{"compound": "rhombohedral Sn7S2SeTe4", "space_group": "R3m", "system": "using the Ge7S2SeTe4 cell parameters", "method": "rev-vdW-DF2", "electronic DOS in a window of about ±0.4 eV centered on the Fermi energy [states/eV per atom]": 0.190}
{"compound": "orthorhombic Cu2CdGeSe2Te2", "space_group": "Fmm2", "method": "PET-MAD-S 1.6 (machine-learned potential)", "lowest optical-branch frequency at the BZ center (negative for an imaginary mode) [cm-1]": 43.67, "average κ_L at room temperature [W/m·K]": 3.569, "mean phonon thermal conductivity κ_ph at room temperature, excluding phonon-isotope scattering [W/m·K]": 3.623}
{"compound": "trigonal TaZr2S5Se", "space_group": "P3m1", "method": "rVV10", "mean atomic volume [A^3/atom]": 22.3}
{"compound": "monoclinic MgV2Br6", "space_group": "C2/m", "system": "using the MgV2Cl6 cell parameters", "method": "LDA", "total magnetic moment per atom [μB/atom]": 0.67}
{"compound": "SrSiTeO6", "space_group": "P-6c2", "method": "MACE-MPA-0 (machine-learned potential)", "ΔE_f [eV/atom]": -2.31}
{"compound": "orthorhombic W3Nb", "space_group": "Pmm2", "method": "SevenNet-0 (machine-learned potential)", "ΔE_f [eV/atom]": -0.13}
{"compound": "Hf2Ni", "space_group": "I4/mcm", "measured": "volume 17.95 Å³/atom (diffraction)", "method": "HSE12s", "mean atomic volume [A^3/atom]": 18.0}
{"compound": "tetragonal Mg2La2Pd", "space_group": "I4/mmm", "method": "HSEsol", "mean atomic volume [A^3/atom]": 26.7}
{"compound": "SrCaBi4O8", "space_group": "Cm", "system": "+2.4% biaxial strain in the (100) plane", "method": "PET-OMAD-S+D3(BJ) (machine-learned potential)", "mean atomic volume [A^3/atom]": 16.5}
{"compound": "tetragonal NbW4", "space_group": "I4/m", "method": "PBEsol", "bulk elastic modulus [GPa]": 293}
{"compound": "HfZrGe", "space_group": "P4/nmm", "method": "PET-OMAD-S (machine-learned potential)", "lowest optical-branch frequency at the BZ center (negative for an imaginary mode) [cm-1]": 88.27}
{"compound": "orthorhombic ordered Mg0.875Cd0.125O", "space_group": "Cmmm", "method": "PBEsol", "calculated bandgap [eV]": 2.58}
{"compound": "CaCu2Se2", "space_group": "P-3m1", "method": "vdW-DF-C09", "conduction-band effective mass [m_e]": 0.12}
{"compound": "tetragonal Mn4Fe2AlPb", "space_group": "I4/mmm", "method": "HSE06", "total magnetic moment per atom [μB/atom]": 2.77}
{"compound": "tetragonal Hf2SnSb3", "space_group": "P-4m2", "system": "+2.25% (100) biaxial strain, out-of-plane dimension fixed", "method": "WC", "electronic DOS in a window of about ±0.2 eV centered on the Fermi energy [states/eV per atom]": 0.405}
{"compound": "CaMg2N2", "space_group": "P-3m1", "method": "PBEsol", "mean atomic volume [A^3/atom]": 13.0}
{"compound": "Sc3InAl2N6", "space_group": "P-3m1", "method": "WC", "calculated E_g^dir [eV]": 1.928}
{"compound": "orthorhombic KNbS3", "space_group": "Amm2", "method": "r2SCAN", "remark": "doubtful: it relaxed to a cell whose proportions differ from the given one's by over 8%", "harmonic mean of the directional hole effective masses [m_e]": 0.649}
{"compound": "tetragonal Mg2Au2AlGa", "space_group": "P-4m2", "method": "HSE06", "mean atomic volume [A^3/atom]": 20.0}
{"compound": "tetragonal Co5Al4Ge", "space_group": "P4/mmm", "system": "under uniaxial strain of +1% in the [001] direction", "method": "LDA", "electronic DOS in a window of about ±0.2 eV centered on the Fermi energy [states/eV per atom]": 0.616, "DOS spin polarization near E_F [%]": 14.23, "largest atomic spin magnetic moment [μB]": 0.450}
{"compound": "cubic ordered Al0.25In0.75N", "space_group": "P-43m", "method": "HISS", "mean atomic volume [A^3/atom]": 13.7}
{"compound": "triclinic Mg4Hg2Te5S", "space_group": "P1", "method": "PET-OMAD-S (machine-learned potential)", "Voigt–Reuss–Hill shear modulus [GPa]": 11.06, "Young's modulus (Voigt–Reuss–Hill average) [GPa]": 30.23, "highest Γ-point phonon frequency of the simulation cell [cm-1]": 318.2, "mixing energy relative to Mg2HgTe3 and Mg2HgS3 in the Cc structure [meV per atom]": 26.57, "Poisson's ratio (Voigt–Reuss–Hill average)": 0.367, "aggregate compressional wave velocity V_P [km/s]": 3.216}
{"compound": "orthorhombic Tl2Au2Se3S", "space_group": "Amm2", "method": "PBEsol", "remark": "without LO-TO splitting", "highest Γ-point phonon frequency [cm-1]": 302}
{"compound": "cubic HfNH", "space_group": "F-43m", "method": "PBEsol", "bulk elastic modulus [GPa]": 219}
{"compound": "Sc3Zn4Si2", "space_group": "P-62m", "method": "PET-MAD-S 1.6 (machine-learned potential)", "stiffness matrix element C44 [GPa]": 83.11, "Poisson's ratio (Voigt–Reuss–Hill average)": 0.214, "aggregate compressional wave velocity V_P [km/s]": 5.970, "aggregate shear-wave velocity V_S [km/s]": 3.600, "Debye temperature Θ_D from the average sound velocity [K]": 466.6}
{"compound": "orthorhombic Nb3Mo", "space_group": "Immm", "method": "SevenNet-0 (machine-learned potential)", "remark": "without LO-TO splitting", "highest Γ-point phonon frequency [cm-1]": 167}
{"compound": "trigonal In3GaB2P6", "space_group": "P3m1", "method": "r²SCAN-L", "mean atomic volume [A^3/atom]": 20.0}
{"compound": "trigonal CdAgCl3", "space_group": "P-31m", "method": "LDA", "mean atomic volume [A^3/atom]": 22.5}
{"compound": "monoclinic In3Ga3Sb2P4", "space_group": "Cm", "system": "ε_biax = +0.8% in the (001) plane", "method": "r2SCAN", "lowest optical-branch frequency at the BZ center (negative for an imaginary mode) [cm-1]": 36.53}
{"compound": "orthorhombic BeZn2O3", "space_group": "Imm2", "method": "r2SCAN", "ΔE_f [eV/atom]": -2.02}
{"compound": "Ga3AlPSb3", "space_group": "Cm", "system": "+2% biaxial strain in the (010) plane", "method": "HSE06", "calculated bandgap [eV]": 0.54}
{"compound": "triclinic Tl3Ga3SeS2Te3", "space_group": "P1", "system": "under an applied pressure of 1 GPa", "method": "rVV10", "remark": "without LO-TO splitting", "highest Γ-point phonon frequency [cm-1]": 314}